First-principles data

Q: What does PET-OMat-S (machine-learned potential) give for ordered ZnGeAs0.5P1.5 (C2)?
A: The G_Hill is 46.23 GPa, the aggregate Young's modulus Y (VRH) is 113.4 GPa, the maximum zone-centre phonon frequency ω_max of the modelled cell is 365.1 cm⁻¹, the alloy formation enthalpy from the I-42d parent compounds ZnGeAs2 and ZnGeP2 is 4.774 meV atom⁻¹, the isotropic Poisson ratio (VRH) is 0.227 and the longitudinal wave speed cL in a polycrystal is 5.486 km/s.

Task: estimate the r²SCAN result for Pt2Pb7Sn (Cm).
Answer: density of electronic states g(E) within roughly 0.4 eV on either side of the Fermi level 0.475 states/eV per atom

Q: What does GGA-PBEsol give for sulfur substituting for fluorine (SF) (next to 1 Ba, 2 F and 2 Sr) in ordered Ba0.5Sr0.5FI (P21/m) (1 out of 8)?
A: The net μ_spin per cell is 1 Bohr magnetons and the maximum local spin moment is 0.383 Bohr magnetons.

Task: estimate the MACE-MPA-0 (machine-learned potential) result for the (110) surface of B2 CoFe (Pm-3m) (5.9 Å film).
Answer: specific surface energy 2.4 J/m^2

Q: What does LAK give for Li4O4Si (Cmcm)?
A: The electron band mass is 0.62 m_0.

Task: estimate the LAK result for the (001) surface of Ta2O5 (C2/m) (13.8 Å film).
Answer: theoretical lowest direct bandgap 3.019 eV
Experiment gives bulk Ta2O5 (Amm2) a band gap of 4.0 eV (powder, diffuse reflectance).

Q: What does PET-OMat-S+D3(BJ) (machine-learned potential) give for HfPt2SSe5 (Cm) (remark: without LO-TO splitting)?
A: The top zone-centre optical mode is 314 cm⁻¹.

Task: estimate the MACE-MPA-0 (machine-learned potential) result for copper substituting for nickel (CuNi) in Fe6NiPt (Fm-3m) (1 out of 4).
Answer: substitution energy 0.2 eV

Task: estimate the GGA-PBE result for InPt6Sb (P4/mmm).
Answer: a-axis lattice constant 4.062 Å and c lattice constant 8.130 Å

Task: estimate the LDA (VWN) result for a 2D sheet of Se4SnZr (P2/m) (N = 2 layers).
Answer: density of electronic states g(E) within roughly 0.2 eV on either side of the Fermi level 0.241 states/eV per atom

Q: What does HSE06@PBE give for ordered In0.25Al0.75As (Amm2)?
A: The theoretical electronic band gap is 1.9 eV.

Q: What does HSEsol give for In3GaSe3S (Cm)?
A: The theoretical electronic band gap is 1.2 eV.